{"formula": "Ba2Ag", "sg": "I4/mmm", "xc": "r²SCAN", "remark": "without LO-TO splitting", "highest phonon wavenumber at q = 0 (without LO–TO splitting) [cm^-1]": 87}
{"formula": "B1 Cl2 K1 O3 Zn2", "sg": "No. 155", "case": "-0.75% (0001) biaxial strain", "xc": "r²SCAN", "average volume per atom [Å³/atom]": 21}
{"formula": "Cd1 Pd2 Pt2", "sg": "No. 71", "xc": "HSE", "density of states within about 0.2 eV of the Fermi energy [states/eV per atom]": 0.547}
{"formula": "Ba1 Cd2 Cs2 O4", "sg": "No. 12", "xc": "GGA-PBEsol", "remark": "without LO-TO splitting", "highest phonon wavenumber at q = 0 (without LO–TO splitting) [cm^-1]": 478}
{"formula": "Au2 O8 Pb5", "sg": "No. 139", "case": "lattice fixed to that of Ba5Au2O8", "xc": "GGA-PBEsol", "calculated energy gap [eV]": 0.0}
{"formula": "Te2 Ti1", "sg": "No. 166", "xc": "DFT-LDA", "average volume per atom [Å³/atom]": 26, "experiment": "Te2 Ti1 (P-3m1): volume 26.76 Å³/atom (diffraction)"}
{"formula": "Ni1 Pd2 Ti6 W3", "sg": "No. 71", "xc": "EAM (force field)", "arithmetic mean of the Voigt and Reuss shear moduli [GPa]": 52.35, "E_VRH [GPa]": 142.9, "highest zone-center phonon frequency of the computed cell [cm^-1]": 263.6, "energy of mixing ΔE_mix (reference states: Ti2WNi and Ti2WPd, both in space group Fm-3m) [meV per atom]": 0.796, "Poisson's ratio from the Hill-averaged bulk and shear moduli": 0.365, "polycrystalline longitudinal sound velocity [km/s]": 5.156}
{"formula": "B2 Hf1 Pb1 S6", "sg": "No. 148", "xc": "HSE", "lowest optical phonon frequency at Γ (imaginary shown as negative) [cm^-1]": 37.88}
{"formula": "H6 Rb2 Sn1", "sg": "No. 164", "xc": "MACE-MPA-0 (machine-learned potential)", "lowest optical phonon frequency at Γ (imaginary shown as negative) [cm^-1]": 61.48}
{"formula": "F6 Mo1 Sr1", "sg": "No. 148", "xc": "PET-OMat-S (machine-learned potential)", "remark": "without LO-TO splitting", "highest phonon wavenumber at q = 0 (without LO–TO splitting) [cm^-1]": 610}
{"formula": "Pb5SnS4Se2", "sg": "P-3m1", "xc": "HISS", "average volume per atom [Å³/atom]": 27}
{"formula": "Pb2GeSSe2", "sg": "Imm2", "xc": "HISS", "calculated energy gap [eV]": 0.9}
{"formula": "O1 Sb2 Sr4", "sg": "No. 107", "xc": "SevenNet-l3i5 (machine-learned potential)", "remark": "without LO-TO splitting", "highest phonon wavenumber at q = 0 (without LO–TO splitting) [cm^-1]": 294}
{"formula": "C5 Ta2 Ti2 W1", "sg": "No. 156", "xc": "rSCAN", "density of states within about 0.2 eV of the Fermi energy [states/eV per atom]": 0.485}
{"formula": "Ti5Pd", "sg": "Cmmm", "xc": "PET-OMAD-S (machine-learned potential)", "remark": "without LO-TO splitting", "highest phonon wavenumber at q = 0 (without LO–TO splitting) [cm^-1]": 270}
{"formula": "C1 N3 Nb1 Ti3", "sg": "No. 160", "xc": "optPBE-vdW", "density of states within about 0.2 eV of the Fermi energy [states/eV per atom]": 0.389}